NbAsS [Immm] was studied in r²SCAN, where its cell volume per atom equals 17.6 Å³/atom.
Within PET-OMat-S (machine-learned potential), KSrP [R3̄m] is found to have a cell volume per atom of 34.7 Å³/atom.
CuGePSe [R3m] was studied in r²SCAN, where its cell volume per atom equals 20.3 Å³/atom.
Z phase (NbCrN) was studied in HSE06, where its cell volume per atom equals 10.9 Å³/atom. In the lab, NbCrN (P4/nmm) shows a volume of 11.36 Å³/atom (diffraction).
TaTiCrRu [P4mm] was studied in PBEsol, where its cell volume per atom equals 14.3 Å³/atom.
Within r2SCAN+SOC, AgPt₅ [C2/m] is found to have a cell volume per atom of 15.5 Å³/atom.
Within PET-OMat-S (machine-learned potential), Ta₂N [P6₃/mmc] is found to have a cell volume per atom of 13.7 Å³/atom.
TiIn [P4/mmm] was studied in MS2, where its cell volume per atom equals 18.6 Å³/atom.
Within HSE06, Ba₄SeS₃I₄ [C2] is found to have a cell volume per atom of 38.2 Å³/atom.
Within rVV10, ordered HfSe₂Br₁.₅Cl₀.₅ [P1] is found to have a cell volume per atom of 27.4 Å³/atom.
Within HSE06, Zr₈CuRuRh₂ [I4/mmm] is found to have a cell volume per atom of 19.1 Å³/atom.
Within SevenNet-l3i5 (machine-learned potential), WMo₅ [Cmmm] is found to have a cell volume per atom of 16.0 Å³/atom.
Nb₃Mo₂Pd [P4/mmm] was studied in PET-MAD-S 1.6 (machine-learned potential), where its cell volume per atom equals 16.8 Å³/atom.
Mg3ZnO4 [C2/m] (+0.75% biaxial strain in the (100) plane) was studied in PET-OMAD-S (machine-learned potential), where its cell volume per atom equals 9.6 Å³/atom.
ordered Sc₂In₀.₅Al₀.₅ [P6̄m2] was studied in r²SCAN, where its cell volume per atom equals 22.2 Å³/atom.
Within r²SCAN, B₃N₂As [P3m1] is found to have a cell volume per atom of 8.3 Å³/atom.